First-principles data

HSE06 hybrid DFT gives MgSc2N (P63/mmc) (-1.5% biaxial strain in the (0001) plane) a computed VBM–CBM gap of 0.00 eV. r2SCAN meta-GGA gives Ca₂LaInS₄ (P2/m) (+2.4% biaxial strain in the (001) plane) a cell volume per atom of 26.2 Å³/atom. DFT (PBEsol) predicts that CrCo4Ga3 (P4/mmm) has a net magnetic moment μ of 0.43 Bohr magnetons per atom. Experimentally, CoCr0.25Ga0.75 (alloy) has a saturation moment per atom of 0.35 μB (0 K, quenched, bulk magnetic measurements). SCAN+rVV10 predicts that C3H8ClNO4 (P21/c) (at 1 GPa) (remark: doubtful) has a hole effective mass (harmonic mean over directions) of 4.060 m₀. DFT-LDA predicts that RbBrI6 (R-3m) has a ΔH_f of -0.82 eV per atom. r2SCAN+D3(BJ) gives C₈H₈O₂Te₂ (P-1) (+1% biaxial strain in the (001) plane) a cell volume per atom of 11.7 Å³/atom. MACE-MPA-0+D3(BJ) (machine-learned potential) predicts that scandia (R3m) has a cell volume per atom of 12.3 Å³/atom. Experiment gives Sc2O3 (Ia-3) a volume of 11.80 Å³/atom (diffraction). DFT (PBEsol) gives Sc₃Ti₅N₈ (R-3m) a density of states within about 0.4 eV of the Fermi energy of 0.347 states/eV per atom. PET-MAD-S 1.6 (machine-learned potential) gives TlSbF₈ (Amm2) a B_0 of 50 GPa. r2SCAN meta-GGA predicts that Co₂Pt₂Ni₃ (C2/m) has a ΔH_f of -0.10 eV per atom. v2-sregTM gives Ca2RhZnO6 (C2/m) a density of states within about 0.2 eV of the Fermi energy of 0.169 states/eV per atom, a spin polarisation in the vicinity of the Fermi level of -13.56 % and a largest single-site spin moment (m_max) of 1.392 μB. DFT (PBEsol) gives NbRhCoCu (F-43m) a density of states within about 0.2 eV of the Fermi energy of 0.326 states/eV per atom, a mean Fermi velocity ⟨v_F⟩ of 3.968 10⁵ m/s, a shear modulus (VRH average) of 38.04 GPa, an E_Hill of 108.3 GPa, a C11 of 238.5 GPa and a C12 of 233.7 GPa. DFT (PBEsol) predicts that BaLaTi₂O₅ (P4/mmm) has a cell volume per atom of 13.2 Å³/atom. DFT (PBEsol) gives WAu₄ (I4/m) (remark: doubtful: the average over energy may be far from the value at the Fermi level itself, and can even change the other way) a density of states within about 0.2 eV of the Fermi energy of 0.944 states/eV per atom. r2SCAN meta-GGA gives Ga₃SbN₂As₂ (Pm) a ΔH_f of -0.13 eV per atom. GFN1-xTB (tight binding) gives tungsten trisulfide (Pm-3m) (+1% uniaxial strain along [111]) (remark: doubtful: the k-mesh, or the interpolation on it, may be too coarse) a cell volume per atom of 25.5 Å³/atom. r2SCAN meta-GGA gives platinum (Fm-3m) a density of states within about 0.2 eV of the Fermi energy of 1.798 states/eV per atom, a mean Fermi velocity ⟨v_F⟩ of 4.224 10⁵ m/s, a shear modulus (VRH average) of 57.57 GPa, an E_Hill of 161.0 GPa, a C11 of 321.4 GPa and a C12 of 236.4 GPa. As measured, it has a shear modulus of 64.1 GPa, a Young's modulus of 170 GPa (fcc), a C11 of 347 GPa (cubic, single crystal, 298 K) and a C12 of 250.7 GPa (single crystal, 300 K). DFT-LDA predicts that Ca₆SnSiNF (F-43m) has a B_0 of 59 GPa. LAK gives In₂Ge₅ (R-3m) (remark: doubtful) a density of states within about 0.2 eV of the Fermi energy of 0.423 states/eV per atom. DFT (PBEsol) predicts that Fe₃PdNi₁₂ (P4/mmm) has a density of states within about 0.4 eV of the Fermi energy of 0.997 states/eV per atom, a spin polarisation in the vicinity of the Fermi level of -53.53 % and a largest single-site spin moment (m_max) of 2.833 μB. HSE06 hybrid DFT predicts that BaCuTe₂ (P4/nmm) (remark: doubtful: it includes the strain energy of another functional's geometry) has a ΔH_f of -1.08 eV per atom. mBEEF predicts that BaRhIrSn₂ (I-4m2) (+2.4% biaxial strain in the (100) plane) has a computed VBM–CBM gap of 0.00 eV. revTPSS predicts that ZrNb₂Mn (P4/mmm) (+1.5% uniaxial strain along [110]) has a density of states within about 0.2 eV of the Fermi energy of 0.960 states/eV per atom and a mean Fermi velocity ⟨v_F⟩ of 3.538 10⁵ m/s. DFT-LDA gives MnRuBr₆ (C2/m) (-2.4% biaxial strain in the (010) plane) a net magnetic moment μ of 0.71 Bohr magnetons per atom. PET-OMAD-S (machine-learned potential) predicts that SrRh2S6 (P-31m) has a ΔH_f of -0.59 eV per atom. DFT (PBEsol) predicts that Nb₄GaC₂P (P-6m2) has a lowest zone-centre optic mode frequency (negative when imaginary) of 106.7 cm-1, a reflectance at 589 nm of 50.76 %, a refractive index at 589 nm of 3.893, an optical constant k at λ = 589 nm of 2.772, a refractive index at 193 nm of 2.189 and an optical constant k at λ = 193 nm of 2.564. r2SCAN meta-GGA gives BaVO2H (P4/mmm) a density of states within about 0.2 eV of the Fermi energy of 0.338 states/eV per atom, a spin polarisation in the vicinity of the Fermi level of 100 % and a largest single-site spin moment (m_max) of 1.833 μB. r2SCAN meta-GGA predicts that NaBrF₆ (R-3m) has a ΔH_f of -1.44 eV per atom. r2SCAN meta-GGA gives Co₂In₃ (P-3m1) a density of states within about 0.2 eV of the Fermi energy of 0.580 states/eV per atom, a spin polarisation in the vicinity of the Fermi level of -51.89 % and a largest single-site spin moment (m_max) of 1.208 μB. MACE-MPA-0+D3(BJ) (machine-learned potential) predicts that C₇H₁₀O₅ (P1) (remark: without LO-TO splitting) has an ω_max(Γ) of 3310 cm-1. RPA@r2SCAN gives Ti2MoRh (Fm-3m) a ΔH_f of -0.49 eV per atom. PBEsol+D3 gives CuAu-ordered copper indium sulfide (P-4m2) (-1.6% biaxial strain in the (001) plane) a computed VBM–CBM gap of 0.00 eV. In the lab, unstrained CuInS2 (chalcopyrite, I-42d) shows a band gap of 1.55 eV (single crystal, optical absorption).